Calculated properties

MACE-MPA-0 (machine-learned potential) run on Y2NiMnO6 (YNMO) [#187] finished: bulk elastic modulus = 140 GPa
DFT-r2SCAN run on cubic strontium hafnate finished: bulk elastic modulus = 180 GPa
DFT-PBEsol run on MgSiN2 (magnesium silicon nitride) [#156] finished: bulk elastic modulus = 159 GPa; vs experiment: MgSiN2 (Pna21): bulk modulus 184 GPa (powder)
DFT-PBEsol run on IrSn2 [#225] finished: bulk elastic modulus = 129 GPa
rev-vdW-DF2 run on InPO3 [#160] finished: bulk elastic modulus = 87 GPa
PET-OMat-S (machine-learned potential) run on Cs4PdNiAs4 [#12] finished: bulk elastic modulus = 15 GPa
MACE-MPA-0 (machine-learned potential) run on ordered Sn0.5Ge0.25Si0.25O2 [#47] finished: bulk elastic modulus = 200 GPa
SevenNet-l3i5 (machine-learned potential) run on Cu2SnS3 (dicopper tin trisulfide) [#8], Cm order finished: bulk elastic modulus = 65 GPa
PET-OMat-S (machine-learned potential) run on ordered SnSe0.5Te0.5 [#123], at 1.5 GPa finished: bulk elastic modulus = 51 GPa
MACE-MPA-0 (machine-learned potential) run on MoRh3 [#221], on the lattice of NbRh3 finished: bulk elastic modulus = 232 GPa
SevenNet-l3i5 (machine-learned potential) run on ordered W0.75Mo0.25TiSi2 [#6] finished: bulk elastic modulus = 191 GPa
rigid-ion Morse (force field) run on anatase-type zirconium oxide finished: bulk elastic modulus = 201 GPa; vs experiment: ZrO2 (phase not stated): bulk modulus 212 GPa
DFT-r2SCAN run on SnSi7 [Pmm2], on the lattice of GeSi7 finished: bulk elastic modulus = 112 GPa
DFT-PBE run on In2AlP3 [I-4m2], on the lattice of In2AlAs3 finished: bulk elastic modulus = 37 GPa
CHGNet 0.3.0 (machine-learned potential) run on ordered Cd0.5Hg0.5Se [#115] finished: bulk elastic modulus = 42 GPa
SevenNet-l3i5 (machine-learned potential) run on TiMoRu3Co3 [Pm] finished: bulk elastic modulus = 240 GPa
PET-MAD-S 1.6 (machine-learned potential) run on B20 RuGe [#198] finished: bulk elastic modulus = 151 GPa
DFT-PBEsol run on ordered SnTe1.5Se0.5 [#166] finished: bulk elastic modulus = 29 GPa
CHGNet 0.3.0 (machine-learned potential) run on rutile stannic oxide [#136] finished: bulk elastic modulus = 148 GPa; vs experiment: bulk modulus 218 GPa (rutile, K' assumed 7)
MACE-MPA-0 (machine-learned potential) run on B1 lead sulphide, started as R3m finished: bulk elastic modulus = 50 GPa; vs experiment: bulk modulus 62.8 GPa (rocksalt (B1))
DFT-PBEsol run on fcc copper finished: bulk elastic modulus = 165 GPa; vs experiment: bulk modulus 140 GPa (cold-drawn)
EAM (force field) run on FeCoNi2 [#25] finished: bulk elastic modulus = 160 GPa
PBE+D3(BJ) run on SbTe [P-3m1] finished: bulk elastic modulus = 44 GPa
PET-OMat-S (machine-learned potential) run on ordered W0.5Mo0.5Ge0.25Si1.75 [#99] finished: bulk elastic modulus = 202 GPa
MACE-MPA-0 (machine-learned potential) run on PtCo3Ge2Si2 [Amm2] finished: bulk elastic modulus = 152 GPa
PET-MAD-S 1.6+D3(BJ) (machine-learned potential) run on ordered CdSe0.5Te0.5 [#160] finished: bulk elastic modulus = 44 GPa
optB88-vdW run on BaTiS3 (barium titanium sulfide) [#156] finished: bulk elastic modulus = 62 GPa; vs experiment: BaTiS3 (P63/mmc): bulk modulus 55.4 GPa (powder, synchrotron XRD in a diamond anvil cell)
DFT-PBEsol run on R8 germanium finished: bulk elastic modulus = 65 GPa; vs experiment: Ge (Fd-3m): bulk modulus 77 GPa (298 K)
PBE+D3 run on ordered Cd0.5Zn0.5S [#156] finished: bulk elastic modulus = 66 GPa
MACE-MPA-0 (machine-learned potential) run on CoNiCuAl [F-43m] (remark: not the ground state) finished: bulk elastic modulus = 165 GPa
optB88-vdW run on ordered PbSe0.5Te0.5 [#166] finished: bulk elastic modulus = 46 GPa
SevenNet-0 (machine-learned potential) run on Fe3Co3S8 [#166] finished: bulk elastic modulus = 124 GPa